Computed values

Task: estimate the r²SCAN+U result for BiCrWO<sub>6</sub> (P4<sub>2</sub>nm, No. 102).
Answer: bulk/shear modulus ratio 2.44, v<sub>l</sub> 5.90 km s⁻¹, speed of sound (transverse waves) 3.04 km s⁻¹, mean sound speed 3.40 km s⁻¹, Debye temperature (Θ<sub>D</sub>) 438 K and minimum lattice thermal conductivity 1.2 W m-1 K-1

Task: estimate the r2SCAN result for HfTi2NiPd3As4 (Pm) (remark: metallic, and in good metals electrons carry most of the heat).
Answer: bulk/shear modulus ratio 2.43, v<sub>l</sub> 5.02 km s⁻¹, speed of sound (transverse waves) 2.59 km s⁻¹, mean sound speed 2.89 km s⁻¹, Debye temperature (Θ<sub>D</sub>) 338 K and minimum lattice thermal conductivity 0.87 W m-1 K-1

As measured, ZrIrGe (Pnma) has a Debye temperature of 374 K (polycrystal, calorimetric, T^3 term of low-temperature specific heat).
Q: What does r2SCAN give for ZrIrGe (Pnma, No. 62) (remark: metallic, and in good metals electrons carry most of the heat)?
A: The bulk/shear modulus ratio is 2.06, the v<sub>l</sub> is 5.30 km s⁻¹, the speed of sound (transverse waves) is 2.88 km s⁻¹, the mean sound speed is 3.21 km s⁻¹, the Debye temperature (Θ<sub>D</sub>) is 373 K and the minimum lattice thermal conductivity is 0.94 W m-1 K-1.

Task: estimate the r²SCAN+rVV10 result for ordered Ca<sub>4</sub>Sb<sub>2.5</sub>As<sub>0.5</sub> (I-4, No. 82) (remark: metallic, and in good metals electrons carry most of the heat).
Answer: bulk/shear modulus ratio 2.09, v<sub>l</sub> 4.18 km s⁻¹, speed of sound (transverse waves) 2.26 km s⁻¹, mean sound speed 2.52 km s⁻¹, Debye temperature (Θ<sub>D</sub>) 244 K and minimum lattice thermal conductivity 0.51 W m-1 K-1

Task: estimate the r²SCAN+rVV10 result for Ba2BiAlS5 (Cmc21).
Answer: bulk/shear modulus ratio 1.99, v<sub>l</sub> 4.12 km s⁻¹, speed of sound (transverse waves) 2.26 km s⁻¹, mean sound speed 2.52 km s⁻¹, Debye temperature (Θ<sub>D</sub>) 251 K and minimum lattice thermal conductivity 0.54 W m-1 K-1

Q: What does r2SCAN give for Ca3PdCu (P21/m) (remark: metallic, and in good metals electrons carry most of the heat)?
A: The bulk/shear modulus ratio is 2.58, the v<sub>l</sub> is 3.91 km s⁻¹, the speed of sound (transverse waves) is 1.98 km s⁻¹, the mean sound speed is 2.22 km s⁻¹, the Debye temperature (Θ<sub>D</sub>) is 223 K and the minimum lattice thermal conductivity is 0.50 W m-1 K-1.

Q: What does r²SCAN+U give for MgCrBO4 (Pnma)?
A: The bulk/shear modulus ratio is 1.58, the v<sub>l</sub> is 9.05 km s⁻¹, the speed of sound (transverse waves) is 5.30 km s⁻¹, the mean sound speed is 5.88 km s⁻¹, the Debye temperature (Θ<sub>D</sub>) is 838 K and the minimum lattice thermal conductivity is 2.5 W m-1 K-1.

Task: estimate the r2SCAN result for PtZn2 (Cmcm) (remark: metallic, and in good metals electrons carry most of the heat).
Answer: bulk/shear modulus ratio 2.71, v<sub>l</sub> 4.27 km s⁻¹, speed of sound (transverse waves) 2.12 km s⁻¹, mean sound speed 2.38 km s⁻¹, Debye temperature (Θ<sub>D</sub>) 294 K and minimum lattice thermal conductivity 0.81 W m-1 K-1

Q: What does r2SCAN give for Mg<sub>6</sub>PdAu (I4/mmm, No. 139) (remark: metallic, and in good metals electrons carry most of the heat)?
A: The bulk/shear modulus ratio is 1.91, the v<sub>l</sub> is 4.42 km s⁻¹, the speed of sound (transverse waves) is 2.45 km s⁻¹, the mean sound speed is 2.73 km s⁻¹, the Debye temperature (Θ<sub>D</sub>) is 304 K and the minimum lattice thermal conductivity is 0.72 W m-1 K-1.

Task: estimate the r²SCAN+rVV10 result for C6H7N3OS (P-1).
Answer: bulk/shear modulus ratio 2.15, v<sub>l</sub> 4.28 km s⁻¹, speed of sound (transverse waves) 2.29 km s⁻¹, mean sound speed 2.56 km s⁻¹, Debye temperature (Θ<sub>D</sub>) 363 K and minimum lattice thermal conductivity 1.1 W m-1 K-1

Q: What does r²SCAN+rVV10 give for AuV2Te6 (C2/m) (remark: metallic, and in good metals electrons carry most of the heat)?
A: The bulk/shear modulus ratio is 1.78, the v<sub>l</sub> is 3.08 km s⁻¹, the speed of sound (transverse waves) is 1.75 km s⁻¹, the mean sound speed is 1.94 km s⁻¹, the Debye temperature (Θ<sub>D</sub>) is 194 K and the minimum lattice thermal conductivity is 0.41 W m-1 K-1.

Q: What does r2SCAN give for Ba<sub>2</sub>Bi<sub>2</sub>O<sub>5</sub> (P4/mmm, No. 123) (remark: metallic, and in good metals electrons carry most of the heat)?
A: The bulk/shear modulus ratio is 2.54, the v<sub>l</sub> is 4.07 km s⁻¹, the speed of sound (transverse waves) is 2.07 km s⁻¹, the mean sound speed is 2.32 km s⁻¹, the Debye temperature (Θ<sub>D</sub>) is 263 K and the minimum lattice thermal conductivity is 0.66 W m-1 K-1.

Task: estimate the r2SCAN result for YRhIn<sub>4</sub>Ga (P4/mmm, No. 123) (remark: metallic, and in good metals electrons carry most of the heat).
Answer: bulk/shear modulus ratio 1.94, v<sub>l</sub> 4.16 km s⁻¹, speed of sound (transverse waves) 2.30 km s⁻¹, mean sound speed 2.56 km s⁻¹, Debye temperature (Θ<sub>D</sub>) 273 K and minimum lattice thermal conductivity 0.62 W m-1 K-1

Q: What does r2SCAN give for Pd<sub>3</sub>Zn<sub>2</sub> (P4/mmm, No. 123) (remark: metallic, and in good metals electrons carry most of the heat)?
A: The bulk/shear modulus ratio is 2.94, the v<sub>l</sub> is 4.75 km s⁻¹, the speed of sound (transverse waves) is 2.30 km s⁻¹, the mean sound speed is 2.58 km s⁻¹, the Debye temperature (Θ<sub>D</sub>) is 318 K and the minimum lattice thermal conductivity is 0.89 W m-1 K-1.

Task: estimate the r2SCAN result for NiPd<sub>5</sub>Zn<sub>6</sub> (Cmmm, No. 65) (remark: metallic, and in good metals electrons carry most of the heat).
Answer: bulk/shear modulus ratio 2.80, v<sub>l</sub> 4.88 km s⁻¹, speed of sound (transverse waves) 2.40 km s⁻¹, mean sound speed 2.70 km s⁻¹, Debye temperature (Θ<sub>D</sub>) 337 K and minimum lattice thermal conductivity 0.95 W m-1 K-1

Q: What does r²SCAN+rVV10 give for C<sub>4</sub>H<sub>8</sub>Br<sub>2</sub>CdN<sub>8</sub> (P2<sub>1</sub>/c, No. 14)?
A: The bulk/shear modulus ratio is 2.26, the v<sub>l</sub> is 3.48 km s⁻¹, the speed of sound (transverse waves) is 1.84 km s⁻¹, the mean sound speed is 2.05 km s⁻¹, the Debye temperature (Θ<sub>D</sub>) is 267 K and the minimum lattice thermal conductivity is 0.76 W m-1 K-1.